Calculated properties

příbramite (CuSbSe2) [Pnma]; HSE06+D3; calculated VBM–CBM gap 1.25 eV [observed: band gap 1.09 eV (approximate value)]
Zn2Te3O8 [C2/c]; an optimally tuned hybrid with spin-orbit coupling; calculated VBM–CBM gap 5.41 eV [observed: band gap 3.75 eV (single crystal, optical absorption)]
Ni8Mo [I4/mmm]; PBEsol; calculated VBM–CBM gap 0.00 eV
Ti12K2O25 [P1]; HSE06; calculated VBM–CBM gap 4.48 eV
ZnLa2O4 [P42/ncm]; HSE06; calculated VBM–CBM gap 3.26 eV
AlF3 [Pm-3m]; HSE06; calculated VBM–CBM gap 10.17 eV [observed: AlF3 (R-3c): band gap 11.0 eV (approximate value)]
CaKF3 [Pnma]; HSE06; calculated VBM–CBM gap 8.98 eV [observed: band gap 10.86 eV]
Ag2BaSiTe4 [I222]; HSE06; calculated VBM–CBM gap 0.18 eV
Ga2Si3O8 [P-1], no spin; r²SCANh; calculated VBM–CBM gap 4.99 eV
PrTl3S3 [P21/m]; HSE06 (remark: 4f levels left out); calculated VBM–CBM gap 2.05 eV
Al3Ca2 [Fdd2]; r2SCAN; calculated VBM–CBM gap 0.00 eV
RbNbO3 [P4mm]; HSEsol; calculated VBM–CBM gap 3.10 eV
Ga3IrTi2 [P63/mmc]; r2SCAN; calculated VBM–CBM gap 0.00 eV
GaHf2 [I4/mcm]; r2SCAN; calculated VBM–CBM gap 0.00 eV [observed: band gap 0 eV (C16 (Al2Cu type), a metal, no gap)]
NaLi3N4H8 [I-4]; DD-RSH-CAM; calculated VBM–CBM gap 6.79 eV
wurtzite GaN [P63mc]; HSE06; calculated VBM–CBM gap 3.16 eV [observed: band gap 3.4 eV (bulk)]